As measured, BiSeI (Pnma) has a smallest direct gap of 1.39 eV (film, room-temperature photoluminescence peak). We ran LDA on BiSeI (space group P21/m) (biaxially strained by -0.5% in the (100) plane) and found that its calculated Eg^dir is 1.454 eV. We ran PBEsol on Sr2TaNO3 (space group Immm) (+3% (001) biaxial strain, out-of-plane dimension fixed) and found that its calculated Eg^dir is 0.679 eV. We ran HSE06 on Ba2CdO3 (space group I4/mmm) and found that its calculated Eg^dir is 3.449 eV and its hole effective mass (harmonic mean over directions) is 1.037 m₀. We ran B3PW91 on Cs2TeO2F4 (space group I4/mmm) (at 3 GPa) and found that its calculated Eg^dir is 5.613 eV. We ran HSE06 on Ga2SeSTe (space group Cc) (+1.5% shear, axes [010] and [001]) and found that its calculated Eg^dir is 2.852 eV, its hole effective mass (harmonic mean over directions) is 0.573 m₀ and its optical transition energy (median) is 5.995 eV. When InSeCl7 (space group P1) (at 4 GPa) is calculated with HSE06+D3, the calculated Eg^dir is 4.179 eV. We ran DD-r²SCANH on SiCl3 (space group R-3) (+1.5% shear, axes [1-100] and [11-20]) and found that its calculated Eg^dir is 8.726 eV. When ordered Hg0.2Mg0.4Zn0.4S0.2Te0.8 (space group P1) (keeping the HgZn2Cd2STe4 lattice) is calculated with HSE06, the calculated Eg^dir is 1.838 eV. We ran r²SCAN on La4PtO8 (space group Cmmm) (at 6 GPa) and found that its calculated Eg^dir is 2.490 eV. When C10H4P2S2 (space group P21/c) is calculated with HSE06+D3(BJ), the calculated Eg^dir is 2.045 eV and the hole effective mass (harmonic mean over directions) is 1.329 m₀. We ran GW (G₀W₀@PBE) on HBr phase III (space group Cmc21) (biaxially strained by -1.2% in the (001) plane) and found that its calculated Eg^dir is 7.110 eV. Measurements on unstrained ZnSiAs2 (I-42d) find a smallest direct gap of 2.13 eV (300 K, A transition, electroreflectance). We ran GW (G₀W₀@HSE06) on chalcopyrite ZnSiAs2 (space group I-42d) (biaxially strained by -2.4% in the (110) plane) and found that its calculated Eg^dir is 1.577 eV.